DFT results

With PBE+D3(BJ), we obtain for trigonal elemental selenium (uniaxial [1-100] strain of -4.5%, laterally clamped) (remark: without LO-TO splitting) an ω_max(Γ) of 205 cm^-1. When unstrained Se (trigonal, P3121) is measured, the highest zone-centre phonon is 233 cm⁻¹ (vibrational spectroscopy).
With PET-OMAD-S (machine-learned potential), we obtain for ordered TiPtSi0.5Ge0.5 (P-4m2, no. 115) (ε_[100] = -1.2%, uniaxial) (remark: without LO-TO splitting) an ω_max(Γ) of 341 cm^-1.
Calculations on ZrVN2 (P4/mmm) with MACE-MPA-0 (machine-learned potential) (remark: not the ground state; without LO-TO splitting) yield an ω_max(Γ) of 481 cm^-1.
Calculations on LaTeCl (P4/nmm) with PET-OMat-S (machine-learned potential) (remark: without LO-TO splitting) yield an ω_max(Γ) of 226 cm^-1.
With PET-OMAD-S (machine-learned potential), we obtain for ordered Ge0.2Si0.8C (P3m1, no. 156) (constrained to the SnSi4C5 lattice) (remark: without LO-TO splitting) an ω_max(Γ) of 824 cm^-1.
With PBE, we obtain for antifluorite dilithium telluride (ε_[001] = +2.25%, uniaxial) (remark: without LO-TO splitting) an ω_max(Γ) of 297 cm^-1.
Calculations on A-type scandium sesquioxide with PBEsol (remark: without LO-TO splitting) yield an ω_max(Γ) of 558 cm^-1. Experiment gives Sc2O3 (Ia-3) a highest zone-centre phonon of 669 cm⁻¹ (powder, Raman).
Calculations on 3R-MoS2 (R3m) (+1% biaxial strain in the (0001) plane) with PBE+D3(BJ) (remark: without LO-TO splitting) yield an ω_max(Γ) of 458 cm^-1. In experiments on unstrained MoS2 (P63/mmc), the highest zone-centre phonon is 470 cm⁻¹ (300 K, infrared reflectivity).